How well do first-principles methods describe Sm3AuO6 (P-1)?

Volume: calculated: HSE06 14.42 Å³/atom; r²SCAN 14.45 Å³/atom; r2SCANh 14.37 Å³/atom; PBE 14.81 Å³/atom | experiment: 14.46 Å³/atom (diffraction)